First-principles data

orthorhombic Fe4Ni3Pt2 in #44 by PET-OMat-S (machine-learned potential) => cell volume per atom 12 A^3/atom
tetragonal MnFePtNi in #99, at a pressure of 6 GPa by PET-OMat-S (machine-learned potential) (remark: not the ground state) => cell volume per atom 13 A^3/atom
triclinic Zr8OsRu in #2 by r²SCAN => cell volume per atom 21 A^3/atom
LaZnGeI in R-3m, +1.2% biaxial strain in the (0001) plane by rev-vdW-DF2 => cell volume per atom 29 A^3/atom
monoclinic Na2CaHfTe4 in #10 by PET-MAD-S 1.6+D3(BJ) (machine-learned potential) => cell volume per atom 30 A^3/atom
monoclinic B4NP2Sb in #6 by r²SCAN => cell volume per atom 12 A^3/atom
rhombohedral ZnSiO3 in #155, under biaxial strain of -1% in the (0001) plane by PBEsol => cell volume per atom 9 A^3/atom [measured: unstrained ZnSiO3 (C2/c): volume = 11.05 Å³/atom (diffraction)]
W6Ru7 in R-3m by r²SCAN => cell volume per atom 15 A^3/atom